Simulation summary

ordered Na$_{0.5}$Li$_{0.5}$Au$_{2}$ (F$\bar{4}$3m, No. 216) | DFT (r2SCAN) | shear modulus 28 GPa | Young's modulus 77 GPa
Ni$_{2}$B (dinickel boride) (I4/mcm, No. 140) | DFT-PBE | shear modulus 101 GPa | Young's modulus 268 GPa
GdTh$_{2}$As$_{2}$Te (P6$_{3}$/mmc, No. 194) | r2SCAN+rVV10 | shear modulus 40 GPa | Young's modulus 104 GPa
TaNbO4Cl2 (P21/m) | r2SCAN+rVV10 | shear modulus 35 GPa | Young's modulus 88 GPa
AuSiAs (Cc, No. 9) | r2SCAN+rVV10 | shear modulus 36.2 GPa | Young's modulus 94.9 GPa
Ta$_{5}$W$_{4}$Sn (R$\bar{3}$m, No. 166) | DFT (r2SCAN) | shear modulus 83 GPa | Young's modulus 223 GPa
Na$_{4}$SiS$_{4}$ (sodium orthothiosilicate) (P$\bar{4}$2$_{1}$c, No. 114) | r2SCAN+rVV10 | shear modulus 9.2 GPa | Young's modulus 25 GPa
orthorhombic perovskite calcium zirconate | DFT (r2SCAN) | shear modulus 94 GPa | Young's modulus 236 GPa [experimental value: Young's modulus 180 GPa (ceramic)]
K$_{2}$PtP$_{2}$ (Cmcm, No. 63) | DFT (r2SCAN) | shear modulus 12 GPa | Young's modulus 32 GPa
NaCaGa$_{2}$Sn$_{2}$ (P6$_{3}$/mmc, No. 194) | DFT (r2SCAN) | shear modulus 21 GPa | Young's modulus 52 GPa
2H-LiTaS$_{2}$ (P6$_{3}$/mmc, No. 194) | DFT (r2SCAN) | shear modulus 61.3 GPa | Young's modulus 150 GPa
Mg2SiO4 (Fd-3m) | DFT-PBE | shear modulus 114 GPa | Young's modulus 280 GPa [experimental value: shear modulus 119 GPa (single crystal, Brillouin scattering); Mg2SiO4 (orthorhombic, Pnma): Young's modulus 201 GPa (polycrystal, 293 K)]
Cs$_{6}$InAs$_{3}$ (P2$_{1}$/m, No. 11) | r2SCAN+rVV10 | shear modulus 10 GPa | Young's modulus 25 GPa
BaNi$_{4}$Se$_{6}$ (C2/m, No. 12) | DFT (r2SCAN) | shear modulus 15 GPa | Young's modulus 40 GPa
Nd$_{3}$Cu$_{3}$As$_{4}$ (I$\bar{4}$3d, No. 220) | r2SCAN+rVV10 | shear modulus 55 GPa | Young's modulus 139 GPa
alpha-germanium telluride (R3m, No. 160) | DFT (r2SCAN) | shear modulus 23.9 GPa | Young's modulus 57 GPa [experimental value: shear modulus 20 GPa (resonant ultrasound spectroscopy at room temperature), Young's modulus 50.9 GPa (resonant ultrasound spectroscopy at room temperature)]